Simulation summary

* Cu2Al5 (P-1, #2), (010) slab, d_slab = 5.7 Å: PBE+D3(BJ) work function 4.19 eV
* Zr3Al (P63/mmc, #194), (0001) slab, d_slab = 7.5 Å: rSCAN work function 4.05 eV
* BiAs (C2/m), (100) surface, 14.4 Å film: DFT (PBE) work function 4.24 eV
* BiI3-type vanadium(III) bromide, freestanding sheet, 1 layer thick: rev-vdW-DF2 work function 5.66 eV
* PtCu3 (C2/m), (010) surface, 5.4 Å film: r2SCAN+rVV10 work function 4.57 eV
* rhombohedral Sb (R-3m), (0001) surface, 11.1 Å film: DFT (PBE) work function 4.41 eV; vs experiment: Sb (R-3m): work function 4.56 eV (mean of literature values, surface cleanliness less certain)
* TaNbC (P3m1, #156), (11-20) slab, d_slab = 6.2 Å: DFT (PBEsol) work function 3.56 eV
* hcp titanium, (0001) slab, d_slab = 4.6 Å: DFT (LDA) work function 4.42 eV; vs experiment: work function 4.45 eV ((0001) face)
* Zr2AlN3 (I4/mmm, #139), (001) slab, d_slab = 13.3 Å: DFT (r2SCAN) work function 2.60 eV
* Co2PdNi (Pmmm, #47), (110) slab, d_slab = 8.3 Å: DFT (PBEsol) work function 5.11 eV
* TiS2, V substituting for Ti in a sheet, 1 in 12: DFT (LDA) work function 5.92 eV
* PbSiGe2 (R3m, #160), (11-20) slab, d_slab = 8.5 Å: DFT (PBE) work function 4.54 eV